Computed values

| formula | symmetry | case | method | remark | result | measured |
|---|---|---|---|---|---|---|
| HfSe2 | Pa-3 | - | PBE+D3(BJ) | - | Voigt–Reuss–Hill shear modulus 32.29 GPa; modulus of elasticity (Hill average) 86.61 GPa; ΔE vs. 1T structure 291.2 meV atom⁻¹ | - |
| TiCu | P-6m2 | - | EAM (force field) | doubtful: it relaxed to a cell whose proportions differ from the given one's by over 8% | Voigt–Reuss–Hill shear modulus 33.44 GPa; modulus of elasticity (Hill average) 89.94 GPa; elastic constant C<sub>11</sub> 137.1 GPa; elastic constant C<sub>12</sub> 93.67 GPa; elastic constant C<sub>13</sub> 55.73 GPa; elastic constant C<sub>33</sub> 184.4 GPa | TiCu (amorphous): Young's modulus 98.6 GPa |
| B2 TaMo | - | - | EAM (force field) | - | Voigt–Reuss–Hill shear modulus 86.68 GPa; modulus of elasticity (Hill average) 229.6 GPa; elastic constant C<sub>11</sub> 312.4 GPa; elastic constant C<sub>12</sub> 170.2 GPa; elastic constant C<sub>44</sub> 98.97 GPa; polycrystalline Poisson's ratio ν (Hill average) 0.324 | - |
| diamond cubic Si | Fd-3m | - | DFT (LDA) | - | Voigt–Reuss–Hill shear modulus 65.84 GPa; modulus of elasticity (Hill average) 161.0 GPa; elastic constant C<sub>11</sub> 163.9 GPa; elastic constant C<sub>12</sub> 63.07 GPa; elastic constant C<sub>44</sub> 78.70 GPa | shear modulus 68.9 GPa, Young's modulus 160 GPa (roughly), C11 167.4 GPa (single crystal, 298 K), C12 63.9 GPa (cubic, single crystal, 298 K), C44 79.6 GPa (cubic, single crystal, 298 K) |
| trigonal SnGe<sub>2</sub>Te<sub>3</sub> | P3m1 | - | DFT (LDA) | - | Voigt–Reuss–Hill shear modulus 30.74 GPa; modulus of elasticity (Hill average) 74.24 GPa; elastic constant C<sub>11</sub> 99.92 GPa; elastic constant C<sub>12</sub> 19.76 GPa; elastic constant C<sub>13</sub> 26.24 GPa | - |
| HfZrO4 | I41/a | - | DFT-PBEsol | - | Voigt–Reuss–Hill shear modulus 71.58 GPa; modulus of elasticity (Hill average) 191.4 GPa; total-energy difference E − E_Pmmn 0.020 meV atom⁻¹; polycrystalline Poisson's ratio ν (Hill average) 0.337 | - |
| tetragonal ordered Sn<sub>0.5</sub>Si<sub>0.5</sub>O<sub>2</sub> | I-4 | - | MACE-MPA-0+D3(BJ) (machine-learned potential) | - | Voigt–Reuss–Hill shear modulus 15.39 GPa; modulus of elasticity (Hill average) 38.23 GPa; elastic constant C<sub>11</sub> 57.20 GPa; elastic constant C<sub>12</sub> -5.79 GPa; elastic constant C<sub>13</sub> 20.43 GPa; elastic constant C<sub>33</sub> 38.97 GPa | - |
| 2H-SnS2 | P-3m1 | - | DFT (LDA) | - | Voigt–Reuss–Hill shear modulus 26.27 GPa; modulus of elasticity (Hill average) 65.33 GPa; total-energy difference E − E_Fd-3m -9.91 meV atom⁻¹; polycrystalline Poisson's ratio ν (Hill average) 0.243 | - |
| trigonal Ga<sub>3</sub>PAs<sub>2</sub> | P3m1 | - | GFN1-xTB (tight binding) | - | Voigt–Reuss–Hill shear modulus 31.59 GPa; modulus of elasticity (Hill average) 80.76 GPa; elastic constant C<sub>11</sub> 108.0 GPa; elastic constant C<sub>12</sub> 41.12 GPa; elastic constant C<sub>13</sub> 33.65 GPa; elastic constant C<sub>33</sub> 113.5 GPa | - |
| Pt2Co21B6 | Fm-3m | - | MACE-MPA-0 (machine-learned potential) | - | Voigt–Reuss–Hill shear modulus 92.52 GPa; modulus of elasticity (Hill average) 246.4 GPa; elastic constant C<sub>11</sub> 357.4 GPa; elastic constant C<sub>12</sub> 187.5 GPa; elastic constant C<sub>44</sub> 97.96 GPa; polycrystalline Poisson's ratio ν (Hill average) 0.332 | - |
| trigonal ordered Hg<sub>0.5</sub>Zn<sub>0.5</sub>S | P3m1 | - | Stillinger-Weber (force field) | - | Voigt–Reuss–Hill shear modulus 28.11 GPa; modulus of elasticity (Hill average) 76.04 GPa; elastic constant C<sub>11</sub> 129.8 GPa; elastic constant C<sub>12</sub> 67.04 GPa; elastic constant C<sub>13</sub> 63.05 GPa; elastic constant C<sub>33</sub> 128.6 GPa | - |
| rhombohedral BiSbSe<sub>2</sub>Te | R3m | - | DFT (LDA) | - | Voigt–Reuss–Hill shear modulus 28.65 GPa; modulus of elasticity (Hill average) 71.47 GPa; elastic constant C<sub>11</sub> 93.25 GPa; elastic constant C<sub>12</sub> 27.86 GPa; elastic constant C<sub>13</sub> 32.04 GPa | - |
| tetragonal EuBi<sub>3</sub> | P4/mmm | - | SevenNet-l3i5 (machine-learned potential) | - | Voigt–Reuss–Hill shear modulus 4.58 GPa; modulus of elasticity (Hill average) 13.29 GPa; maximum phonon frequency at Γ (simulation cell) 63.67 1/cm; polycrystalline Poisson's ratio ν (Hill average) 0.452; longitudinal sound speed in the polycrystalline material 2.256 km/s; shear sound speed (polycrystalline) 0.671 km/s | - |
| trigonal YScAl<sub>2</sub>O<sub>6</sub> | P-3m1 | - | MACE-MPA-0+D3(BJ) (machine-learned potential) | - | Voigt–Reuss–Hill shear modulus 88.50 GPa; modulus of elasticity (Hill average) 228.4 GPa; elastic constant C<sub>11</sub> 264.2 GPa; elastic constant C<sub>12</sub> 130.8 GPa; elastic constant C<sub>13</sub> 142.9 GPa; elastic constant C<sub>33</sub> 272.7 GPa | - |
| tetragonal Ba<sub>2</sub>SbTaO<sub>6</sub> | P4/mmm | - | MACE-MPA-0 (machine-learned potential) | - | Voigt–Reuss–Hill shear modulus 54.37 GPa; modulus of elasticity (Hill average) 140.2 GPa; elastic constant C<sub>11</sub> 220.2 GPa; elastic constant C<sub>12</sub> 62.06 GPa; elastic constant C<sub>13</sub> 67.97 GPa; elastic constant C<sub>33</sub> 167.3 GPa | - |
| cubic ZnSe | F-43m | in the ZnS lattice | DFT-PBEsol | - | Voigt–Reuss–Hill shear modulus 24.68 GPa; modulus of elasticity (Hill average) 69.43 GPa; elastic constant C<sub>11</sub> 142.2 GPa; elastic constant C<sub>12</sub> 114.7 GPa; elastic constant C<sub>44</sub> 36.51 GPa | unstrained ZnSe (zincblende, F-43m): Young's modulus 67 GPa |
| layered hexagonal AlN | - | - | AM05 | - | Voigt–Reuss–Hill shear modulus 124.1 GPa; modulus of elasticity (Hill average) 312.1 GPa; energy difference ΔE with respect to the wurtzite phase 88.55 meV atom⁻¹; polycrystalline Poisson's ratio ν (Hill average) 0.257; longitudinal sound speed in the polycrystalline material 10.44 km/s | AlN (P63mc): shear modulus 137 GPa (ceramic, 298 K), Young's modulus 340 GPa; AlN (wurtzite, P63mc): Poisson's ratio 0.239, longitudinal speed of sound 10.127 km/s |
| orthorhombic Fe<sub>2</sub>CoPt | Immm | - | EAM (force field) | - | Voigt–Reuss–Hill shear modulus 86.54 GPa; modulus of elasticity (Hill average) 232.5 GPa; polycrystalline Poisson's ratio ν (Hill average) 0.343; longitudinal sound speed in the polycrystalline material 5.247 km/s; shear sound speed (polycrystalline) 2.563 km/s; Debye temperature Θ<sub>D</sub> from the average sound velocity 379.5 K | - |
| tetragonal Li<sub>2</sub>NiFeO<sub>4</sub> | I-4m2 | - | MACE-MPA-0 (machine-learned potential) | - | Voigt–Reuss–Hill shear modulus 74.33 GPa; modulus of elasticity (Hill average) 183.6 GPa; elastic constant C<sub>11</sub> 204.5 GPa; elastic constant C<sub>12</sub> 82.71 GPa; elastic constant C<sub>13</sub> 83.50 GPa; elastic constant C<sub>33</sub> 144.2 GPa | - |
| cubic PbS | Fm-3m | in the PbSe lattice | DFT-PBE | - | Voigt–Reuss–Hill shear modulus 24.69 GPa; modulus of elasticity (Hill average) 59.44 GPa; elastic constant C<sub>11</sub> 75.63 GPa; elastic constant C<sub>12</sub> 12.32 GPa; elastic constant C<sub>44</sub> 20.89 GPa | unstrained PbS (Fm-3m): Young's modulus 70.4 GPa (ultrasonic pulse echo), C12 29.8 GPa (300 K); unstrained PbS (cubic, Fm-3m): shear modulus 33 GPa (polycrystal, 293 K); unstrained PbS (galena, Fm-3m): C44 25 GPa (single crystal, 298 K); unstrained PbS (rock salt, Fm-3m): C11 127 GPa (300 K) |
| trigonal ordered In<sub>0.5</sub>Sc<sub>0.5</sub>N | P3m1 | in the InAlN<sub>2</sub> lattice | PET-MAD-S 1.6 (machine-learned potential) | - | Voigt–Reuss–Hill shear modulus 30.93 GPa; modulus of elasticity (Hill average) 89.15 GPa; elastic constant C<sub>11</sub> 313.9 GPa; elastic constant C<sub>12</sub> 232.7 GPa; elastic constant C<sub>13</sub> 224.6 GPa; elastic constant C<sub>33</sub> 284.0 GPa | - |
| cubic FeCo | Pm-3m | in the TiCo lattice | PET-OMat-S (machine-learned potential) | - | Voigt–Reuss–Hill shear modulus 55.32 GPa; modulus of elasticity (Hill average) 146.4 GPa; elastic constant C<sub>11</sub> 177.5 GPa; elastic constant C<sub>12</sub> 118.0 GPa; elastic constant C<sub>44</sub> 83.72 GPa; polycrystalline Poisson's ratio ν (Hill average) 0.323 | - |
| monoclinic CuAlW<sub>2</sub>O<sub>8</sub> | P2 | - | SevenNet-0 (machine-learned potential) | - | Voigt–Reuss–Hill shear modulus 44.51 GPa; modulus of elasticity (Hill average) 122.2 GPa; polycrystalline Poisson's ratio ν (Hill average) 0.372; longitudinal sound speed in the polycrystalline material 5.424 km/s; shear sound speed (polycrystalline) 2.446 km/s; Debye temperature Θ<sub>D</sub> from the average sound velocity 370.4 K | - |
| monoclinic In<sub>3</sub>Ga<sub>2</sub>AlAs<sub>6</sub> | Cm | - | MACE-MPA-0 (machine-learned potential) | - | Voigt–Reuss–Hill shear modulus 24.33 GPa; modulus of elasticity (Hill average) 63.89 GPa; polycrystalline Poisson's ratio ν (Hill average) 0.313; Vickers hardness H<sub>V</sub> from an empirical formula 3.675 GPa; longitudinal sound speed in the polycrystalline material 4.228 km/s; shear sound speed (polycrystalline) 2.207 km/s | - |